Computed values

| Compound | Space group | experiment | Method | Remark | Atomic volume [Å^3/atom] |
|---|---|---|---|---|---|
| Y₈CoIr₃Pd₂ | Pm | - | HSE06 | - | 22.5 |
| MnFe₃Co₂ | Cmmm | - | PBEsol | - | 11.0 |
| Be3Mn4Si3O12S | P-43n | volume 12.14 Å³/atom (diffraction) | PET-OMat-S (machine-learned potential) | not the ground state | 12.8 |
| GeSbSe | C2/m | - | rev-vdW-DF2 | - | 28.1 |
| BeZnMg₆S₈ | Amm2 | - | SG4 | - | 20.8 |
| Ni₆Co₅Al | Immm | - | EAM (force field) | - | 11.4 |
| Zn2SiF8 | C2/m | - | PET-MAD-S 1.6+D3(BJ) (machine-learned potential) | - | 10.6 |
| TaSb | P2₁3 | - | HISS | - | 19.5 |
| LaAu₃ | P6₃/mmc | - | BEEF-vdW | - | 23.7 |
| Rb₂Cd₂SSe₂ | C2/m | - | r²SCAN | - | 31.6 |
| Mo2Pt4Ni3 | C2/m | - | PBEsol | - | 13.5 |
| Ta₄NbTe₄ | I4/m | - | HSE12s | - | 21.3 |